DFT results

## Al16P10SiAs5 (Cc), long dopant–dopant distance
PBEsol results
pair interaction energy (negative = attractive): -0.055 eV

## BaSrAg2Zn2 (P-3m1), (11-20) surface, 9.2 Å film
PBEsol results
work function φ: 2.99 eV

## Ge6C (C2/m), Sb substitutional on Ge (site 5 of 6), 1 of 24 replaced
r2SCAN+SOC results
DOS near EF (about ±0.4 eV): 0.090 states/eV per atom

## Co2ZrSi2 (I4/mmm), Na substitutional on Zr, 1 of 5 replaced
optPBE-vdW results
DOS near EF (about ±0.4 eV): 0.573 states/eV per atom

## BaScAuS3 (Cmcm)
PET-MAD-S 1.6 (machine-learned potential) results
remark: without LO-TO splitting
highest Γ-point phonon frequency: 329 cm-1

## Co2Pt2Ni5 (100) surface (C2/m), slab thickness = 10.2 Å
r2SCAN+rVV10 results
DOS near EF (about ±0.2 eV): 0.975 states/eV per atom
electron spin polarization in an energy window around EF: -73.00 %
maximum site-projected spin moment: 2.201 Bohr magnetons

## Al7PAs6 (Cm), Ge substitutional on As (site 6 of 6), 1 of 18 replaced
r2SCAN results
remark: doubtful: the k-mesh, or the interpolation on it, may be too coarse
unit cell dimension a: 13.30 Å
lattice constant b: 3.960 Å
c-axis length: 12.08 Å
average of the 4 shortest interatomic distances from the doping site: 2.465 Å

## Ba2SrAl2As4 (010) surface (C2/m), slab thickness = 6.2 Å
HSE06 results
average nearest-neighbor distance ⟨dNN⟩: 2.719 Å
film thickness measured between the outermost atomic centers: 4.556 Å
shortest nearest-neighbor distance: 2.465 Å

## CaNi4Ga8 (C2/m), Cd substituting for Ga (site 3 of 4), 1 in 16
LDA results
remark: doubtful: it includes the strain energy of another functional's geometry
substitutional energy: 0.76 eV

## InSbSTe2 (Pm)
MS-PBEl results
calculated energy gap: 0.31 eV

## MgHf2Ni2 (P4/mbm)
r2SCAN results
volume: 16.7 Å3/atom

## InGa3TeSe3 (Cm)
r2SCAN+D3(BJ) results
effective mass of electrons: 0.15 m₀

## InAl6P4As3 (R3m)
HSE06 results
unit cell dimension a: 3.976 Å
c-axis length: 68.23 Å

## TaNbNi2Al4 (Cm), Sn substitutional on Ta, 1 of 4 replaced
r2SCAN results
DOS near EF (about ±0.4 eV): 0.576 states/eV per atom

## Hf2NbB6 (P6/mmm)
r2SCAN results
bulk modulus: 273 GPa

## Ta2O5 (Cmmm), Mg substituting for Ta, 1 in 8
HSE06 results
remark: doubtful: it includes the strain energy of another functional's geometry
substitutional energy: 8.90 eV

## In6AlAs2Sb5 (Cm), neutral In vacancy (site 3 of 6), 42-atom host supercell, chemical potentials taken from the elemental phases
LDA results
remark: doubtful: it includes the strain energy of another functional's geometry
formation energy E_f: 2.40 eV

## Y2SnS (I41/amd)
PBEsol results
bulk modulus: 73 GPa

## Ba4SiGe (R-3m), neutral Ge vacancy, 24-atom host supercell
r2SCAN results
calculated energy separation between the highest filled and lowest empty states: 0.000 eV

## TaMn2Ga (Fm-3m), neutral Mn vacancy, 32-atom host supercell, chemical potentials taken from the elemental phases
PET-OMat-S (machine-learned potential) results
formation energy E_f: 1.29 eV

## SnHfSe3 (P2_1/m)
TASK results
effective mass of electrons: 0.78 m₀

## WSi2C3 (P3m1), B substitutional on C (next to 4 Si), 1 of 12 replaced
BEEF-vdW results
DOS near EF (about ±0.4 eV): 0.292 states/eV per atom

## PtPd6Au2 (C2/m), neutral Pd vacancy (next to 1 Au, 8 Pd and 3 Pt), 36-atom host supercell
mBEEF results
DOS near EF (about ±0.4 eV): 1.308 states/eV per atom

## Hg3InGa2Te3I3 (P31m)
SCAN+rVV10 results
formation energy from the elements: -0.41 eV atom⁻¹

## Ca2Au4AgAl3 (C222), In substituting for Au (site 2 of 3), 1 in 12
HISS results
DOS near EF (about ±0.4 eV): 0.334 states/eV per atom

## 1T-TiSe2, Mo substitutional on Ti, 1 of 9 replaced
mBEEF results
remark: doubtful: it includes the strain energy of another functional's geometry
substitutional energy: 2.65 eV

## SiO2 (R32)
HSE06@PBE results
calculated Eg (direct): 7.522 eV
measured: SiO2 (P42/mnm): optical gap = 8.75 eV (single crystal, 290 K, optical absorption threshold)

## MgH4O2Br2 (C2/m), neutral Ar interstitial, 27-atom cell
PBEsol results
maximum atomic displacement in the host lattice: 0.128 Å

## Ni7Cu3 (100) surface (C2/m), slab thickness = 12.3 Å
PBEsol results
surface energy: 2.44 J/m2

## Ga7BAs4Sb4 (Amm2), Se substitutional on As (site 1 of 3), 1 of 8 replaced
PBEsol results
remark: doubtful
substitutional energy: 0.17 eV

## Zn3Ga5 (R-3m), Ag substituting for Zn, 1 in 12
r2SCAN results
unit cell dimension a: 6.238 Å
c-axis length: 11.95 Å
average of the 6 shortest interatomic distances from the doping site: 2.740 Å
relative change in volume per atom: 0.755 %

## CaScPt2Al (I-4m2)
r2SCAN results
unit cell dimension a: 4.188 Å
c-axis length: 11.64 Å
ρ_calc: 8.171 g/cm^3
average nearest-neighbor distance ⟨dNN⟩: 2.747 Å
shortest nearest-neighbor distance: 2.622 Å